We ran MACE-MPA-0 (machine-learned potential) on tetragonal RuCoCaSiGe [P4mm, tetragonal] and found that its formation energy is -0.55 eV/atom.
When VFe2Pd6 [Fmmm] is calculated with DFT (PBEsol) (remark: doubtful), the lowest optical phonon at the zone centre (negative if imaginary) is 121.5 cm⁻¹.
When DyAuPb [F-43m] is calculated with MACE-MPA-0 (machine-learned potential), the volume is 26.7 Å³/atom. Experiment gives it a volume of 25.38 Å³/atom (diffraction).
We ran r2SCAN-L on tetragonal Sr2Zn3Al5 intermetallic [P-4m2, tetragonal] (-3% biaxial strain in the (110) plane) and found that its volume is 20.1 Å³/atom.
We ran PET-OMAD-S (machine-learned potential) on Pd10CdGaAs2 [Pmmm] (+1% biaxial strain in the (100) plane, other dimensions held) and found that its energy relative to the unstrained cell is 3.323 meV/atom and its mean in-plane stress, positive in tension is 3.340 GPa.
We ran DFT (PBEsol) on cubic ScHfGa4 intermetallic [F-43m, cubic] and found that its lowest optical phonon at the zone centre (negative if imaginary) is 61.81 cm⁻¹, its reflectance at 589 nm is 61.29 %, its refractive index at 589 nm is 4.584, its extinction coefficient at 589 nm is 4.023, its refractive index at 193 nm is 0.941 and its extinction coefficient at 193 nm is 2.662.
We ran DFT (PBEsol) on monoclinic AlIn4P2Sb3 [C2, monoclinic] and found that its formation energy is 0.07 eV/atom.
When D019 Fe3Ge [P6_3/mmc, hexagonal] (+2.4% uniaxial strain along [0001]) is calculated with PET-OMat-S (machine-learned potential), the energy relative to the unstrained cell is 4.501 meV/atom and the uniaxial stress, positive in tension is 4.969 GPa.
When orthorhombic PbSiGe2 [Pmm2, orthorhombic] (+1.5% biaxial strain in the (001) plane, other dimensions held) is calculated with PET-OMat-S (machine-learned potential), the energy relative to the unstrained cell is 4.188 meV/atom and the mean in-plane stress, positive in tension is 1.565 GPa.
We ran rSCAN on pyrite-type magnesium ditelluride and found that its hole mass (harmonic mean over directions) is 0.555 m_e.
We ran r2SCAN meta-GGA on trigonal Sn4Pb intermetallic [P-3m1, trigonal] and found that its density of states within about 0.2 eV of the Fermi level is 0.502 states/eV per atom.
We ran r2SCAN meta-GGA on Ta5Ga6 [Cmmm] (at 5 GPa) and found that its lattice constant a is 4.401 Å, its lattice constant b is 27.73 Å, its lattice constant c is 2.832 Å, its density is 12.72 g/cm³, its mean distance to the nearest neighbour is 2.602 Å and its shortest distance from Ga to its first shell of neighbours is 2.392 Å.